Simulation summary

r2SCAN gives an isolated sheet of ZrSnSe4 an E_vac − E_VBM of 6.23 eV.
r2SCAN predicts that a (100)-oriented surface of In2AlAs3 (space group I-4m2) (6.3 Å thick) has an E_vac − E_VBM of 5.22 eV.
PW91 gives a (11-20)-oriented surface of Mg2SSe (space group P3m1) (12.5 Å thick) an E_vac − E_VBM of 6.37 eV.
PBE gives a (100)-oriented surface of Cd2ZnTe3 (space group I-4m2) (4.6 Å thick) an E_vac − E_VBM of 5.35 eV.
LDA predicts that a (001)-oriented surface of LiGaO2 (space group P4_12_12) (4.8 Å thick) has an E_vac − E_VBM of 6.34 eV.
PBE gives an isolated sheet of BiSbSe3 an E_vac − E_VBM of 5.64 eV.
PBE predicts that a (110)-oriented surface of PbSnS2 (space group Pmc2_1) (5.9 Å thick) has an E_vac − E_VBM of 4.50 eV.
PBE gives a (001)-oriented film of Na2CuInP2 (film thickness ~7 Å) an E_vac − E_VBM of 2.27 eV.
PBEsol predicts that a (11-20)-oriented surface of HgZnSe2 (space group P3m1) (6.2 Å thick) has an E_vac − E_VBM of 5.72 eV.
PBE0@PBE gives an isolated sheet of 3R-MoSe2 (space group R3m) (N = 3 layers) (remark: doubtful) an E_vac − E_VBM of 5.51 eV.
revTPSS gives a (010)-oriented surface of CaC2-II (8.2 Å thick) an E_vac − E_VBM of 5.38 eV.
PBE+D3(BJ) gives a (11-20)-oriented surface of Hg2SeTe (space group P3m1) (8.9 Å thick) an E_vac − E_VBM of 5.11 eV.
WC gives a (10-10)-oriented surface of CdS (space group P6_3mc) (3.6 Å thick) an E_vac − E_VBM of 5.84 eV. Experiment gives CdS (phase not stated) an ionisation energy of 7.26 eV (photothreshold).
r2SCAN predicts that the (11-20) surface of MgHgSeTe (space group R3m) (4.4 Å film) has an E_vac − E_VBM of 5.78 eV.
PBE gives a (001)-oriented surface of cristobalite-type GeO2 (space group P4_12_12) (5.5 Å thick) an E_vac − E_VBM of 8.14 eV.
revPBE gives a (111)-oriented surface of cuprite-type Ag2O (5.4 Å thick) an E_vac − E_VBM of 5.28 eV.
HSE06 gives a (001)-oriented surface of rock-salt ScN (9.0 Å thick) an E_vac − E_VBM of 4.07 eV.
PBEsol gives V_W^{0} in a sheet of WS2 (cell size N_atoms = 36) an E_vac − E_VBM of 5.58 eV.
PBEsol predicts that a (11-20)-oriented surface of CuPt-ordered In2PAs (6.3 Å thick) has an E_vac − E_VBM of 5.06 eV.
revTPSS gives a (010)-oriented surface of In2Ga3As4Sb (space group Cm) (6.3 Å thick) an E_vac − E_VBM of 4.91 eV.
revPBE+D3(BJ) gives a (11-20)-oriented surface of CuPt-ordered GaAlAs2 (8.0 Å thick) an E_vac − E_VBM of 5.11 eV.
r2SCAN gives a (001)-oriented surface of baddeleyite-type TiO2 (5.0 Å thick) an E_vac − E_VBM of 7.81 eV. Experimentally, TiO2 (P42/mnm) has an ionisation energy of 7.36 eV (single crystal, (001) face, photoelectron spectroscopy).
PBE predicts that a (11-20)-oriented surface of InGaAs2 (space group R3m) (10.6 Å thick) has an E_vac − E_VBM of 4.89 eV.
PBE gives the (100) surface of LiCuS2 (space group Pnnm) (8.8 Å film) an E_vac − E_VBM of 5.93 eV.
PBEsol gives a (0001)-oriented surface of corundum-type In2O3 (7.3 Å thick) an E_vac − E_VBM of 6.77 eV. Measurements on In2O3 (Ia-3) find an ionisation energy of 8.15 eV.
r2SCAN+rVV10 gives a sheet of SnSSe (space group Cm) (1 layer) (remark: doubtful) an E_vac − E_VBM of 6.38 eV.
PW91 gives a (001)-oriented surface of ZrTiO4 (space group P2/c) (12.7 Å thick) an E_vac − E_VBM of 6.13 eV.
optB86b-vdW gives an isolated sheet of MoSTe (space group P-3m1) (N = 5 layers) (remark: doubtful) an E_vac − E_VBM of 3.81 eV.
HSE06@PBE predicts that the (100) surface of TaNO (space group C2/m) (6.2 Å film) has an E_vac − E_VBM of 8.14 eV.
LDA predicts that an isolated sheet of alpha-GeSe (space group Pnma) (N = 2 layers) has an E_vac − E_VBM of 4.83 eV. Measurements on GeSe (orthorhombic (GeS-type, Pnma)) find an ionisation energy of 5.47 eV (photoemission).
HSE06@PBE predicts that the (11-20) surface of GaAlP2 (space group R3m) (5.8 Å film) has an E_vac − E_VBM of 6.01 eV.
PBE0@PBE gives a (11-20)-oriented surface of LiBiO3 (space group R-3c) (10.8 Å thick) an E_vac − E_VBM of 9.09 eV.